[PBEsol] hexagonal Co2Ge [P6_3/mmc, No. 194], 6 GPa: DOS within ~0.2 eV of EF = 1.022 states/eV per atom
[RPBE] Ba3ICl5, sheet: calculated bandgap = 5.44 eV
[r²SCAN] hexagonal Ni [P6/mmm, No. 191]: calculated bandgap = 0.00 eV; vs experiment: Ni (Fm-3m): band gap = 0 eV (a metal, no gap)
[r²SCAN] Fe3Au [Pm-3m]: B0 = 156 GPa
[PET-OMAD-S (machine-learned potential)] trigonal Ge5C3 [P3m1, No. 156] (remark: without LO-TO splitting): highest phonon wavenumber at q = 0 (without LO–TO splitting) = 737 cm^-1
[GFN1-xTB (tight binding)] trigonal In6PAs5 [P3m1, No. 156], (0001)-plane biaxial strain: -1.2%: volume = 27.5 Å3/atom
[r²SCAN+D3(BJ)-ATM] IrWO5 [Amm2], +2% uniaxial strain along [010]: DOS within ~0.2 eV of EF = 0.230 states/eV per atom
[PW91] BaAg2SnSe4 [I222]: calculated bandgap = 0.17 eV; vs experiment: band gap = 1.42 eV (298 K, diffuse reflectance)
[Stillinger-Weber (force field)] 15R-ZnS: E − E(P63mc, form 1) = 0.00 meV/atom
[PBE] orthorhombic PtPdSi2 [Pmc2_1, No. 26], [010] axis strained uniaxially by -0.75%: DOS within ~0.2 eV of EF = 0.246 states/eV per atom, strain energy = 0.502 meV/atom, uniaxial stress σ (positive in tension) = -1.218 GPa
[MACE-MPA-0 (machine-learned potential)] tetragonal scheelite BiVO4, initial space group C2/c: energy difference ΔE with respect to the I41/a phase = 0.000 meV/atom
[r²SCAN+rVV10] hcp Y, +1.5% [11-20] uniaxial strain, lateral dimensions fixed: calculated bandgap = 0.00 eV; vs experiment: unstrained Y (α, P63/mmc): band gap = 0 eV (a metal, no gap)
[LDA] trigonal CdZnSSe [P3m1, No. 156], at the lattice parameters of MgZnSSe: calculated direct gap Eg,dir = 0.838 eV; vs experiment: Cd0.5Zn0.5S0.5Se0.5 (wurtzite, P63mc): band gap = 2.45 eV (film, 300 K, optical transmission)
[PBE] Li4PbO4 [Cmcm]: calculated bandgap = 1.57 eV
[PBEsol] tetragonal Ba2ZrPbO6 [I4/m, No. 87] (remark: doubtful): frequency of the lowest Γ-point optical mode (negative values denote imaginary frequencies) = 16.42 cm^-1
[PBE] CePdBi [F-43m]: ΔHf = -0.84 eV per atom